{"formula": "ordered Mg₀.₅Cd₀.₅GeP₂", "sg": "I4̄, #82", "xc": "QSGW with the vertex", "band gap by QSGW with the vertex [eV]": 2.40, "least direct gap by QSGW with the vertex [eV]": 2.43}
{"formula": "galena (PbS)", "sg": "Fm-3m", "experiment": "band gap = 0.41 eV (bulk), smallest direct gap = 0.41 eV (rocksalt, 300 K)", "xc": "QSGW with the vertex", "band gap by QSGW with the vertex [eV]": 0.78, "least direct gap by QSGW with the vertex [eV]": 0.78}
{"formula": "indium titanium oxide In₂Ti₂O₇", "sg": "Fd3̄m, #227", "xc": "QSGW with the vertex", "band gap by QSGW with the vertex [eV]": 3.03, "least direct gap by QSGW with the vertex [eV]": 3.31}
{"formula": "stibioclaudetite (AsO₃Sb)", "xc": "QSGW with the vertex", "band gap by QSGW with the vertex [eV]": 5.70, "least direct gap by QSGW with the vertex [eV]": 5.83}
{"formula": "Cs₂GeI₄", "sg": "I4/mmm, #139", "xc": "QSGW with the vertex", "band gap by QSGW with the vertex [eV]": 1.58, "least direct gap by QSGW with the vertex [eV]": 1.58}
{"formula": "HgCdSe2", "sg": "P-4m2", "xc": "QSGW with the vertex", "band gap by QSGW with the vertex [eV]": 1.01, "least direct gap by QSGW with the vertex [eV]": 1.01}
{"formula": "GeSc₂Te₄", "sg": "R3̄m, #166", "xc": "QSGW with the vertex", "band gap by QSGW with the vertex [eV]": 1.21, "least direct gap by QSGW with the vertex [eV]": 1.56}
{"formula": "SrZnSe2", "sg": "P-4m2", "xc": "QSGW with the vertex", "band gap by QSGW with the vertex [eV]": 2.78, "least direct gap by QSGW with the vertex [eV]": 3.08}
{"formula": "TeSe4", "sg": "Cc", "experiment": "TeSe4 (amorphous): optical gap = 1.48 eV (film, 298 K, Tauc plot); Te0.2Se0.8 (alloy, P3121): band gap = 1.53 eV (film, transmittance and reflectance)", "xc": "QSGW with the vertex", "band gap by QSGW with the vertex [eV]": 1.36, "least direct gap by QSGW with the vertex [eV]": 1.47}
{"formula": "ordered InAs₀.₇₅P₀.₂₅", "sg": "Pmm2, #25", "xc": "QSGW with the vertex", "band gap by QSGW with the vertex [eV]": 0.71, "least direct gap by QSGW with the vertex [eV]": 0.71}
{"formula": "wurtzite silicon carbide", "experiment": "band gap = 3.33 eV (2H, indirect); SiC (3C, F-43m): smallest direct gap = 6.0 eV (298 K)", "xc": "QSGW with the vertex", "band gap by QSGW with the vertex [eV]": 3.71, "least direct gap by QSGW with the vertex [eV]": 5.52}
{"formula": "AsInS₄", "sg": "I4̄, #82", "xc": "QSGW with the vertex", "band gap by QSGW with the vertex [eV]": 3.60, "least direct gap by QSGW with the vertex [eV]": 3.75}